Computed values

Crystal; Space group; Theory; Remark; Result; experimental value
Cs4PrSc3P8S28; C2; HSEsol; 4f levels left out; theoretical E_g (with SOC) 3.14 eV; -
Gd2Ni3; Cmce; a learned potential, on slabs that it relaxed and DFT didn't; -; "area-weighted surface energy of the Wulff shape (MLIP-relaxed slabs, no DFT relaxation) 1.59 J m⁻²; percentage area of the dominant form in the equilibrium habit, from slabs optimised with a machine-learned interatomic potential and not DFT 28 %; equilibrium crystal shape (ECS) flatness (slabs relaxed by ML potential, not DFT) 1.086; equilibrium crystal shape (ECS) elongation from MLFF-relaxed slabs without DFT relaxation 1.07; Wulff shape sphericity (MLIP-relaxed slabs, no DFT relaxation) 0.98"; -
MnFe4SiB2; I4/mcm; r2SCAN; -; magnetic moment per atom 1.38 μB/atom; MnFe4SiB2 (alloy, tetragonal Cr5B3 type, I4/mcm): saturation moment per atom = 1.065 μB (5 K, SQUID magnetometry)
ZrTaN; P3m1; r2SCAN; -; average volume per atom 14.7 Å³/atom; -